First-principles data

Q: What does DFT (r2SCAN) give for HfTiS<sub>4</sub> (Pmn2<sub>1</sub>, #31)?
A: The formation energy per atom is -1.5 eV/atom.

Q: What does rVV10 give for Hf<sub>2</sub>ZrS<sub>4</sub>Te<sub>2</sub> (P3m1, #156)?
A: The mean density of states in a window of roughly ±0.2 eV centred on E<sub>F</sub> is 0.270 states/eV per atom, the Voigt–Reuss–Hill shear modulus is 20.39 GPa, the Young's modulus E in the Hill approximation is 50.87 GPa, the C<sub>11</sub> is 98.46 GPa, the C<sub>12</sub> is 20.64 GPa and the C<sub>13</sub> is 12.59 GPa.

Task: estimate the DFT (PBEsol) result for MgSiO<sub>3</sub> (R3c, #161).
Answer: C<sub>13</sub> 117.0 GPa, C<sub>33</sub> 383.1 GPa, C<sub>44</sub> 141.5 GPa, Voigt-Reuss-Hill Poisson ratio ν<sub>VRH</sub> 0.236, polycrystalline longitudinal sound velocity 10.45 km/s and polycrystalline shear wave velocity 6.140 km/s
Experimentally, MgSiO3 (Pbca) has a Poisson's ratio of 0.215 (295 K, Voigt-Reuss-Hill average of measured elastic constants). Experimentally, MgSiO3 (bridgmanite, Pnma) has a longitudinal speed of sound of 10.94 km/s and a transverse speed of sound of 6.69 km/s.

Task: estimate the PET-OMat-S (machine-learned potential) result for TiCrRu4Ir2 (Cmmm).
Answer: Voigt–Reuss–Hill shear modulus 142.2 GPa, Young's modulus E in the Hill approximation 360.3 GPa, largest normal-mode wavenumber at the simulation cell's Brillouin-zone center 228.9 1/cm, energy relative to the composition-weighted average of TiCrIr<sub>6</sub> and TiCrRu<sub>6</sub> in their P4/mmm forms -30.60 meV atom⁻¹, Voigt-Reuss-Hill Poisson ratio ν<sub>VRH</sub> 0.267 and polycrystalline longitudinal sound velocity 5.813 km/s